Calculations on Ba2 Ni1 O6 Tl2 (space group Aea2) with r2SCAN yield a largest spin moment on one atom of 1.490 μB.
With PBE, we obtain for GdAlO3 (space group C2/m) a largest spin moment on one atom of 6.770 μB. Measurements on GdAlO3 (Pnma) find an ordered moment of 6.1 μB (for Gd, below 0.83 of the Néel temperature, neutron diffraction).
With HSEsol, we obtain for Cr2 O6 Rb1 Y1 (space group P4/mmm) (uniaxial strain ∥ [100]: -1.2%) a largest spin moment on one atom of 1.801 μB.
Calculations on Fe1 Ga1 O6 Sb2 (space group R3) with PBEsol yield a largest spin moment on one atom of 3.919 μB.
Calculations on Zn2NiO3 (space group P-3m1) (on the lattice of Mn2NiO3) with optB88-vdW yield a largest spin moment on one atom of 1.520 μB.
Calculations on Fe2 O14 P4 Sr1 (space group P1̄) (under biaxial strain of -3% in the (001) plane) with rSCAN (remark: not the ground state) yield a largest spin moment on one atom of 4.216 μB.
With r2SCAN, we obtain for spinel manganese gallium oxide a largest spin moment on one atom of 4.363 μB. In experiments on MnGa2O4 (Fd-3m), the ordered moment is 3.6 μB (spinel, for Mn, Mn2+ on tetrahedral A sites, neutron diffraction).
With PBE+U, we obtain for Gd1 Ge2 Ir9 (space group I4₁/amd) a largest spin moment on one atom of 6.880 μB.
Calculations on Cu2 Ga1 Se4 V1 (space group I4̄) (constrained to the Cu₂GaAlSe₄ lattice) with PBE+U yield a largest spin moment on one atom of 1.932 μB.
With SCAN, we obtain for La1 Mn1 O1 P1 (space group P4/nmm) (under 4 GPa) a largest spin moment on one atom of 3.769 μB. Experimentally, La1 Mn1 O1 P1 (ZrCuSiAs type tetragonal, P4/nmm) at ambient pressure has an ordered moment of 3.28 μB (powder, for Mn, neutron diffraction).
Calculations on Na6VO5 (space group Cmcm) with r2SCAN yield a largest spin moment on one atom of 0.990 μB.
Calculations on F6 K1 Ni2 Rb1 (space group P4/mmm) with PBE+U yield a largest spin moment on one atom of 1.830 μB.